First-principles data

compound & symmetry & case & theory & volume [Å³ per atom] & measured \\
\hline
monoclinic Ge3Si13 & Cm, No. 8 & uniaxial strain ε = -1% along [100] & SevenNet-0 (machine-learned potential) & 20.8 & - \\
NiAs-type MgTe & P63/mmc & -2% biaxial strain in the (10-10) plane & PBEsol & 25.2 & unstrained MgTe (P63mc): volume 32.42 Å³/atom (diffraction) \\
monoclinic LiNbO3 & C2/m, No. 12 & - & CHGNet 0.3.0+D3(BJ) (machine-learned potential) & 11.9 & LiNbO3 (R3c): volume 10.63 Å³/atom (293 K, diffraction) \\
TlGaSSe & P3m1 & - & MACE-MPA-0+D3(BJ) (machine-learned potential) & 26.3 & - \\
Ge3Sn3N8 & Pm & +2% uniaxial strain along [001] & PET-OMat-S (machine-learned potential) & 14.9 & - \\
monoclinic Sr2Ta2Ir4Ga & C2/m, No. 12 & - & PBE & 22.2 & - \\
monoclinic HfGe3O8 & C2/m, No. 12 & - & MACE-MPA-0 (machine-learned potential) & 10.4 & - \\
wurtzite CdTe & - & - & revTPSS & 35.2 & CdTe (F-43m): volume 34.01 Å³/atom (diffraction) \\
SrCuNiAs2 & I-4m2 & -3% uniaxial strain along [100] & PBEsol & 17.6 & - \\
tetragonal LiScCoH5 & P4/nmm, No. 129 & - & PBE & 8.4 & - \\
Au3Cu2Ag3 & P-4m2 & -1.5% biaxial strain in the (001) plane & MACE-MPA-0 (machine-learned potential) & 16.5 & - \\
trigonal GeSi3O8 & P312, No. 149 & P312 ordering, 50% unlike pairs & PBEsol & 16.3 & - \\